DFT results

## CaAl2Te4 (space group I422), +3% biaxial strain in the (110) plane, other dimensions held
r2SCAN results
theoretical band-gap energy: 1.77 eV

## U2NiZnSn2 (space group P-6m2)
HSE06 results
theoretical band-gap energy: 0.00 eV

## Cu₃SbS₄ (space group P4̄3m, #215)
WC results
theoretical band-gap energy: 0.00 eV
experimental value: Cu3SbS4 (I-42m): optical gap = 0.9 eV (roughly, at room temperature, by diffuse reflectance, on a polycrystal)

## ZnLuAlSe₄ (space group I4̄, #82), at 4 GPa
r2SCAN results
theoretical band-gap energy: 2.23 eV